Calculated properties

Calculations on a Hg_Al center in tetragonal LiAlO2 (lithium aluminium oxide) (space group I41/amd, #141) (1 out of 10) with WC yield a computed largest gap near EF of 3.408 eV and a computed gap between the highest occupied and lowest unoccupied levels of 0.306 eV. Calculations on a Si_N center in cubic antiperovskite Sr3NBi (1 out of 7) with r2SCAN+rVV10 yield a computed largest gap near EF of 0.424 eV and a computed gap between the highest occupied and lowest unoccupied levels of 0.000 eV. As measured, undoped Sr3NBi (Pm-3m) has a band gap of 0.89 eV (powder, diffuse reflectance). With r2SCAN meta-GGA, we obtain for a Nb_Zn center in ZnTe (zinc telluride) (1 out of 16) a computed largest gap near EF of 1.078 eV and a computed gap between the highest occupied and lowest unoccupied levels of 0.000 eV. As measured, undoped ZnTe (F-43m) has a band gap of 2.26 eV (bulk). Calculations on a neutral v_N center (site 4 of 5) in monoclinic ordered In0.8Al0.2N (space group Cm, #8) (supercell of 30 atoms) with HSE06 hybrid DFT yield a computed largest gap near EF of 1.923 eV and a computed gap between the highest occupied and lowest unoccupied levels of 0.000 eV.